DFT results

Within DFT-HSE06, cubic H6LiRuY [F-43m] is found to have a calculated direct band gap of 4.09 eV.

Within derived from the RPA on formation and cohesion (on r²SCAN's orbitals), orthorhombic CaZrO3 [Pnma] is found to have a RPA-calculated energy of formation per atom of oxygen of -5.95 eV.

Within DFT-r2SCAN, hexagonal Bi3CuHf5(21-30) [P6_3/mcm] is found to have an E_vac − EF of 4.0 eV.

cubic cobalt aluminate [Fd-3m] was studied in DFT-HSE06, where its max. atomic moment equals 2.50 μB, its saturation magnetic polarisation Js equals 0.00 T and its ferromagnetic stabilization energy relative to the lowest competing magnetic order equals -10 meV per magnetic atom. Experiment gives CoAl2O4 (Fd-3m) an ordered moment of 1.9 μB (spinel, for Co, 3 K, neutron powder diffraction).

Within DFT-r2SCAN, Ba2La2CoTe2O12 [R-3] is found to have a modulus of rigidity of 51 GPa and an E of 133 GPa.

ThCr2Si2-type KNi2Se2 [I4/mmm] was studied in DFT-r2SCAN, where its volume per atom equals 20 Å³/atom. Experimentally, it has a volume of 20.49 Å³/atom (300 K, diffraction).

Within DFT-r2SCAN, Li5Cu2Fe5O12 [C2] is found to have a ΔHf of -1.7 eV/atom.

hexagonal Al3PtSc3Si2 [P-62m] was studied in DFT-r2SCAN, where its ΔHf equals -0.9 eV/atom.

Within r²SCAN with spin-orbit coupling, self-consistent, tetragonal NiRh [P4/mmm] is found to have a MAE per unit volume K in r2SCAN with self-consistent spin-orbit coupling of 3.58 MJ/m³ and a MAE per magnetic atom (r2SCAN, self-consistent) of 0.278 meV.

Ti4WC4 [I4/m] was studied in DFT-PBEsol, where its bulk elastic modulus equals 243 GPa.

orthorhombic O4SnZr [Cmmm] was studied in DFT-r2SCAN, where its calculated E_gap equals 2.8 eV.

tetragonal AgIn3P2Te2 [P-4m2] was studied in DFT-HSE06, where its calculated E_gap equals 0.7 eV.

K3OBr [Pm-3m] was studied in DFT-r2SCAN, where its bulk elastic modulus equals 23 GPa.

Within DFT-HSE06, CrVO4-type indium phosphate [Cmcm] is found to have a calculated direct band gap of 4.75 eV.

Within DFT-r2SCAN, orthorhombic LiN3Si2(010) [Cmc2_1] is found to have a γ_surf of 2.1 J/m2.

Within DFT-r2SCAN, the (123) surface of Mg3Cu3Ga8 [Immm] is found to have a γ_surf of 0.9 J/m2.